{"formula": "tetragonal Fe2Ni9Pb", "sg": "P4/mmm", "xc": "r2SCAN", "total magnetic moment per atom [Bohr magnetons per atom]": 1.0}
{"formula": "MgSb2O6", "sg": "C2/m", "xc": "PBEsol", "cell volume per atom [Å³ per atom]": 12, "observed": "MgSb2O6 (P42/mnm): volume 10.97 Å³/atom (diffraction)"}